First-principles data

Compound  Symmetry  System  Theory  Remark  Result  measured
PbCd2SeTe2  Cm  +1.5% uniaxial strain along [010]  HSEsol  -  computed smallest direct gap 2.023 eV  -
Ga2HgSeTe3  P1  -  r²SCAN  -  formation energy from the elements -0.42 eV per atom  -
Cu2LaLuO2Se2  P4mm  -0.8% axial strain in the [100] direction  PBEsol  -  V/N 16.3 A^3/atom  -
niobium arsenide NbAs  I4_1md  -1% equibiaxial strain in (110)  PBEsol  -  lowest q = 0 optical phonon frequency ν_opt (minus sign if imaginary) 151.3 cm⁻¹  -
RbGaGeBrCl5  P1  -  HSE06  -  computed energy band gap 3.81 eV  -
molybdenum arsenide MoAs2  C2/m  +0.8% equibiaxial strain in (001)  PET-MAD-S 1.6 (machine-learned potential)  without LO-TO splitting  highest phonon wavenumber at q = 0 (without LO–TO splitting) 269 cm⁻¹  -
intermetallic V5Cu  Cmmm  -  HISS  -  V/N 12.8 A^3/atom  -
anatase (O2Ti)  -  shear strain of +1.5% between the [100] and [001] directions  r²SCAN  -  lowest q = 0 optical phonon frequency ν_opt (minus sign if imaginary) 138.2 cm⁻¹; phonon thermal conductivity κph in the plane normal to c at 300 K 11.29 W/m·K  O2Ti (I41/amd): thermal conductivity = 13.9 W/(m K) (film, 345 nm, in the basal plane, 295 K, beam-offset time-domain thermoreflectance)